Computed values

formula  space group  case  method  remark  result  experiment
HfTa$_{3}$B$_{8}$  P6/mmm  -  r2SCAN  -  magnetization M 0.00 μ_B/atom  -
Po5Te4I  C2/m  (001) surface  r²SCAN+rVV10  -  electron work function 5.35 eV  -
LaAuAl3  I4mm  -  r2SCAN  -  computed band gap 0.00 eV  band gap = 0 eV (a metal, no gap)
In8AsP7  F-43m  -  r²SCAN+rVV10  -  magnetization M 0.00 μ_B/atom  -
Sm4MgRh  F-43m  (110) surface  r2SCAN  -  γ$_{surf}$ 1.10 J/m²  -
Cs$_{2}$BeGeTe$_{4}$  Fddd  temperature: 300  Boltzmann equation in r²SCAN+rVV10  -  direction-averaged lattice thermal conductivity κ$_{L}$ at room temperature from dispersion-corrected r2SCAN 0.41 W/m·K; lattice thermal conductivity along the least conductive direction at room temperature (BTE, r2SCAN) 0.22 W/m·K; κ$_{L}$ anisotropy (max/min) at room temperature from the r²SCAN phonon BTE 3.38; average phonon broadening relative to mode frequency at room temperature from the BTE with the r2SCAN functional 4.95 %; relative coherence contribution to the lattice thermal conductivity at room temperature (BTE, r2SCAN) 25.25 %  -
Mo4C15O4N3Cl8  Amm2  -  r²SCAN, from the optical spectrum  -  Drude plasma energy ħω_p 3.29 eV  -
LaBiO$_{4}$  Cmc2$_{1}$  bands: hse06, direction: fastest, kelvin: 300, field: 300, length: 50  ensemble Monte Carlo (on r²SCAN's valleys corrected by HSE06)  with imaginary phonons left out  peak drift velocity v$_{p}$ of electrons 1.42 10⁷ cm/s; field strength at which the electron drift velocity rises to 90% of its maximum 350 kV/cm; electron drift velocity at 300 kV/cm 1.21 10⁷ cm/s; average carrier energy for electrons under a 300 kV/cm applied field 0.098 eV; average electron velocity over the first 50 nm at 300 kV/cm 1.18 10⁷ cm/s; longitudinal electron mobility (∥ E, Monte Carlo) 93 cm² V⁻¹ s⁻¹  -